Calculated properties

* Pd2CuBe3 [P4/mmm]: r²SCAN net magnetization 0.00 μ_B/atom
* Hg₃MoO₄ [P2/c]: r²SCAN+rVV10 total (electronic + ionic) dielectric constant 18.6
* CuSbTeSe [Pnma]: HSE06+D3 calculated E_g^dir 1.09 eV, volumetric mass density 6.62 g cm⁻³, signed distance to the hull of all other phases (positive above) 32 meV per atom
* V₂O₃F [Cmcm]: HSE06 (remark: without scattering by spins) lattice thermal conductivity along the a axis at 300 K from the Boltzmann transport equation with HSE06 21.57 W m⁻¹ K⁻¹, b-axis lattice thermal conductivity at 300 K (HSE06, phonon BTE) 12.31 W m⁻¹ K⁻¹, lattice thermal cond. κ_latt ∥ c (T = 300 K, HSE06, Boltzmann eq.) 24.50 W m⁻¹ K⁻¹, mean phonon thermal conductivity κ_ph at 300 K for isotopically pure material (Boltzmann transport, HSE06) 19.47 W m⁻¹ K⁻¹, κ_L along the highest-κ_L direction (BTE, HSE06, 300 K) 24.50 W m⁻¹ K⁻¹
* CaIr₄Sn₂Sb₁₀ [P1]: r²SCAN mean atomic volume 24.2 Å^3/atom
* B3 MgTe(110): r²SCAN+rVV10 surface energy 0.47 J/m^2
* InSnAsSe [R3m]: HSE06+D3 calculated E_g^dir 0.67 eV, volumetric mass density 5.49 g cm⁻³, signed distance to the hull of all other phases (positive above) 111 meV per atom
* KBiTi2O6 [Pmm2]: r²SCAN volumetric mass density 5.58 g cm⁻³, cohesive energy (E_coh) 5.64 eV/atom [observed: K0.5Bi0.5TiO3 (alloy, tetragonal, P4mm): density = 5.77 g/cm³ (ceramic, 298 K, X-ray density, powder XRD Rietveld)]
* Sc3Rh4Al [R-3m]: anisotropic Eliashberg theory in r²SCAN r2SCAN superconducting critical temperature from the anisotropic Eliashberg equations with any spin–orbit coupling (SOC) correction applied 0.0 K
* Li2Be2AsP [P4/nmm], temperature: 300: r²SCAN r2SCAN BTE lattice thermal conductivity along c at 300 K 2.48 W m⁻¹ K⁻¹
* Ba₂BiCdO₆(110) [Fm-3m]: r²SCAN surface energy 0.70 J/m^2
* IrZnGa(110) [Fdd2]: r²SCAN E_vac − E_F 4.83 eV
* CoPt₂RhO₅ [Imm2]: r²SCAN+U mean atomic volume 11.5 Å^3/atom
* Ni₅Cu₂Be₅Zn₂ [P4/mmm]: r²SCAN mean atomic volume 9.7 Å^3/atom
* MnFeNi₂B₃ [Pnma]: r²SCAN, harmonic min. optical phonon freq. at Γ (DFT-r2SCAN, neg. if imag.) 88 cm-1, max. phonon frequency at q = 0 (r2SCAN, without NAC) 829 cm-1, r2SCAN minimum phonon frequency ω_min over cell-doubling modes (< 0 if imaginary) 52 cm-1, frequency of the most unstable phonon mode from r2SCAN (negative, or 0 if all modes are stable) 0 cm-1, maximum phonon wavenumber at the r2SCAN level 829 cm-1, r²SCAN mean phonon frequency 364 cm-1
* Pb₃Sn [P4/mmm]: r²SCAN+rVV10 B_0 50 GPa
* CuHg₃O₄ [P2₁/c]: Boltzmann equation in r²SCAN+U (remark: without scattering by spins) κ_L,max/κ_L,min at 300 K from the r²SCAN+U phonon BTE 1.60, κ_lat along the lowest-conductivity axis (T = 300 K, BTE, r²SCAN+U) 2.04 W m⁻¹ K⁻¹, average lattice thermal conductivity at 300 K (r2SCAN+U) 2.61 W m⁻¹ K⁻¹
* Cs₂HgBr₃Cl [Pnma]: r²SCAN+rVV10 net magnetization 0.00 μ_B/atom
* BaSnF6 [R-3]: r²SCAN volumetric mass density 5.26 g cm⁻³, signed distance to the hull of all other phases (positive above) -105 meV per atom, cohesive energy (E_coh) 4.69 eV/atom
* Ba₆SrBi₃F₈ [P4/mmm]: r²SCAN+rVV10 B_0 44 GPa
* CoScO₃ [R3c]: G0W0 from r²SCAN, with spin-orbit coupling where it matters, averaged at 300 K, over all directions direction-averaged hole mass from G0W0 6.61 m₀
* CS₂ [Cmce]: HSE06+D3 maximum phonon frequency ω_max at Γ (HSE06, no NAC) 1592 cm-1, fraction of the total IR intensity in the strongest line (HSE06) 75 %, HSE06 integrated intensity of the strongest infrared band 1132 km/mol per formula unit, total IR intensity per unit volume (HSE06) 19.64 km/mol per Å³, ν (strongest IR line, HSE06) 1535 cm-1 [observed: highest zone-centre phonon = 1530 cm⁻¹ (ATR infrared)]
* ThNBr(001) [P4/nmm]: r²SCAN surface energy 0.06 J/m^2
* BaNd₂MnSeS₄ [C2/m]: HSE06 with independent particles electronic dielectric constant ε_∞ (HSE06, IPA) 6.25, optical absorption coefficient at 193 nm (HSE06 bands) 121.07 per μm